First-principles data

## Pd₇Au₃Zn₂ in Fmmm, Ga_Zn defect, 1 out of 6
DFT-PBEsol results
density of states N(E) averaged over approximately E_F ± 0.4 eV: 0.714 states/eV per atom

## Zr₄IrPt₇Ag₄ in C2, large pair separation
DFT-r2SCAN results
shortest Ir–Ir distance: 4.897 Å

## scheelite-type SrCrO₄, substitutional vanadium impurity at the Cr site, with 25% vanadium
DFT-HSE06 results
calculated largest gap near E_F: 2.933 eV
calculated highest occupied to lowest unoccupied eigenvalue gap: 0.828 eV
total magnetic moment per cell: 1 μB
maximum atom-resolved spin moment: 0.255 μB
experiment: undoped SrCrO4 (monazite-type, P21/c): band gap = 2.45 eV (optical absorption)

## Ru₃RhPt in P3m1, Ga_Pt defect (next to 6 Pt, 3 Rh and 3 Ru), with 25% gallium
DFT-r2SCAN results
lattice constant a: 2.726 Å
c: 21.52 Å
mean distance between the dopant and its 12 nearest neighbours: 2.649 Å
relative change in volume per atom: -0.515 %

## Ga₂Se₃ in C2/m, 2D form, 1-layer
PBEsol+D3(BJ) results
effective mass of electrons: 0.20 m0

## AgAlTe₂, (010)-cut slab, around 9 Å thick, {110} surface in the parent cubic setting
DFT-HSE06 results
calculated E_gap: 1.32 eV

## monoclinic Ni₃Se₄, (001) face, 15.8 Å thick film
DFT-PBEsol results
vacuum work function: 5.21 eV

## Ca₂MgAsSb in Cmc2₁
DFT-HSE06 results
formation energy: -1.10 eV/atom

## LaNi2Ga, (10-10) film, about 11 Å thick (on the ordered crystal's own axes), with Ce for the outermost La
DFT-PBEsol results
density of states N(E) averaged over approximately E_F ± 0.2 eV: 0.981 states/eV per atom
spin polarization near E_F: 16.34 %
maximum atom-resolved spin moment: 0.169 μB

## HfNiSi₂ in P4/nmm, (100) face, 3.7 Å thick film
DFT-r2SCAN results
vacuum work function: 4.59 eV

## KNaWO₂F₄ in P4/nmm
r2SCANh results
calculated largest gap near E_F: 3.681 eV
calculated highest occupied to lowest unoccupied eigenvalue gap: 3.681 eV

## CaRh₂B₂ in Fddd
r2SCAN+SOC results
atomic volume: 14.4 Å3/atom
experiment: volume = 14.29 Å³/atom (diffraction)

## BaLa₂Se₃ in P3̄m1, Ba_La× defect, simulation box of 24 atoms
DFT (LDA) results
density of states N(E) averaged over approximately E_F ± 0.4 eV: 0.428 states/eV per atom

## Zr₂Sn in I4/mmm
PET-MAD-S 1.6 (machine-learned potential) results
G_H: 25.03 GPa
Hill-averaged Young's modulus: 69.63 GPa
elastic constant C11: 123.7 GPa
elastic constant C12: 122.7 GPa
elastic constant C13: 81.38 GPa
elastic constant C33: 143.1 GPa

## TiIrAl₂ in I4̄m2, (100) face, 11.7 Å thick film
DFT-PBEsol results
vacuum work function: 4.41 eV

## Hg8STe7 in Fmm2, Ag substituting for Hg (site 2 of 4), 1 in 16
vdW-DF results
remark: doubtful: it includes the strain energy of another functional's geometry
energy of substitution: 0.78 eV